DFT-PBEsol gives a neutral lattice vacancy in Pt (supercell of 27 atoms) an average outward movement of the atoms coordinating the defect site of -0.060 Å and a maximum host-atom displacement Δr_max of 0.060 Å. DFT-PBE predicts that the (100) surface of R-Nb2O5 in C2/m (6.5 Å film) has a surface energy γ of 0.6 J m-2. PET-OMAD-S (machine-learned potential) predicts that cubic BaZrO3 in Pm-3m has an atomic volume of 15 Å^3/atom. Measurements on it find a volume of 14.73 Å³/atom (diffraction). DFT-PBE gives the (1 0 0) face of NbW2 intermetallic in Fmmm (t_film = 4.8 Å) a mean nearest-neighbor separation of 2.571 Å, a distance between the top and bottom atomic planes of the slab of 3.081 Å and a minimum atomic pair distance r_min of 2.525 Å. DFT-PBEsol predicts that a neutral vacancy on the tin sublattice (site 1 of 2) in magnesium zinc tin oxide MgZnSn2O6 in R3 (supercell of 40 atoms) has an average outward movement of the atoms coordinating the defect site of 0.205 Å and a maximum host-atom displacement Δr_max of 0.281 Å. DFT (LDA) predicts that the (110) surface of rock-salt ScP in Fm-3m (5.6 Å film) has a work function Φ of 4.5 eV. PET-MAD-S 1.6 (machine-learned potential) predicts that the rubidium nickel telluride Rb2NiTe2 in Immm has an atomic volume of 34 Å^3/atom. PBEsol+D3(BJ) predicts that a sheet of BiInSe3 in R3m (1 layer) (remark: doubtful) has an electron affinity of 5.0 eV. DFT (LDA) predicts that the (1 0 0) face of zirconium titanium nitride ZrTi5N6 in C2/m (t_film = 12.8 Å) has a work function Φ of 3.4 eV. PET-OMat-S (machine-learned potential) predicts that SnSi2Ge3 in P3m1 has an atomic volume of 24 Å^3/atom. DFT-PBE predicts that germanium on the arsenic site (site 2 of 2) in Ga3Al3P4As2 in Pmm2 (site fraction 1/4) has a unit-cell edge length a of 3.921 Å, a lattice parameter b of 3.923 Å, a cell parameter along the c axis of 17.03 Å, a doped-site bond distance d_avg, averaged over the 4 nearest neighbours of 2.481 Å and a volume change per atom of 0.329 %. DFT-HSE06 gives ThSiO4 in I41/amd a calculated largest energy gap near the Fermi level of 6.924 eV and a calculated energy gap between occupied and unoccupied states of 6.924 eV. DFT-PBE gives SiAl2 in P-3m1 a unit-cell edge length a of 2.842 Å, a cell parameter along the c axis of 6.732 Å, a ρ_calc of 2.893 g/cm^3, a mean nearest-neighbor separation of 2.754 Å and a minimum atomic pair distance r_min of 2.754 Å. DFT-r2SCAN gives a 2D form of SnGeS2Se2 in Pm (1-layer slab) (remark: doubtful) a valence band maximum below the vacuum level of 6.4 eV. PBE+D3(BJ) predicts that a 2D form of tungsten molybdenum selenide WMoSe4 in Pmma (2-layer) has an electron affinity of 3.9 eV. DFT-PBEsol gives gahnite (ZnAl2O4) a unit-cell edge length a of 8.112 Å, a ρ_calc of 4.562 g/cm^3, a mean nearest-neighbor separation of 1.927 Å and an average nearest-neighbor distance around Zn (CN = 4) of 1.949 Å. Experimentally, it has a = 8.085 Å (gahnite, spinel, 299 K, X-ray diffraction) and a density of 4.62 g/cm³ (gahnite). MACE-MPA-0 (machine-learned potential) gives the (11-20) face of TiW2 intermetallic in P-3m1 (t_film = 8.9 Å) a surface energy γ of 2.8 J m-2. PET-OMAD-S+D3(BJ) (machine-learned potential) gives a sheet of LaOI in P4/nmm (1 layer) a cleaving energy of 0.5 J m-2. DFT-PBE predicts that a neutral vacancy on the silicon sublattice (site 1 of 8) in platinum nickel silicide Pt3Ni5Si8 in Pm (supercell of 32 atoms) has an average outward movement of the atoms coordinating the defect site of 0.026 Å and a maximum host-atom displacement Δr_max of 0.153 Å. rVV10 gives the (100) surface of PtNiSi2 in Pmn21 (3.5 Å film) a work function Φ of 4.7 eV. vdW-DF-cx predicts that the (11-20) surface of CoAl in R-3m (9.4 Å film) (remark: doubtful: it includes the strain energy of another functional's geometry) has a surface energy γ of 2.2 J m-2. DFT-PBEsol predicts that TiCoCuAl intermetallic in P4mm has an atomic volume of 13 Å^3/atom. PBEsol+U gives the (1 0 1) face of nickel oxide NiO in P42/mmc (t_film = 4.9 Å) an electron affinity of 5.1 eV. In experiments on NiO (Fm-3m), the electron affinity is 1.8 eV. DFT (LDA) predicts that the (1 0 1) face of white tin (Sn) (t_film = 17.0 Å) has a surface energy γ of 0.6 J m-2. In experiments on Sn (I41/amd), the mean surface energy is 0.68 J/m² (polycrystal). DFT-PBE gives the yttrium scandium indium nitride Y2ScInN4 in Pmmm an atomic volume of 14 Å^3/atom. PBEsol+D3 gives InAl2BP4(11-20) in P3m1 (t_film = 5.6 Å) an electron affinity of 4.8 eV. DFT-PBE gives the (0 1 0) face of zirconium titanium silicide ZrTiSi2 in P21/m (t_film = 3.7 Å) a mean nearest-neighbor separation of 2.538 Å, a distance between the top and bottom atomic planes of the slab of 2.107 Å and a minimum atomic pair distance r_min of 2.398 Å. DFT-PBEsol predicts that thortveitite (Sc2Si2O7) has a calculated largest energy gap near the Fermi level of 4.424 eV and a calculated energy gap between occupied and unoccupied states of 4.424 eV. PET-OMat-S (machine-learned potential) gives a neutral vacancy on the magnesium sublattice (site 2 of 3) in wadsleyite (Mg2SiO4) (28-atom supercell, referenced to the pure elements) a ΔEf of 8.4 eV. DFT-PBEsol gives tetragonal γ-LiAlO2(0 0 1) (t_film = 6.3 Å) a calculated Eg of 3.9 eV. LDA+SOC gives a sheet of 1T-HfSe2 in P-3m1 (1 layer) a calculated smallest direct gap of 1.074 eV. In experiments on bulk HfSe2 (1T, P-3m1), the smallest direct gap is 2.02 eV (reflectivity). MACE-MPA-0+D3(BJ) (machine-learned potential) predicts that La4Pt4BiSb3 in P-43m has a B0 of 97 GPa.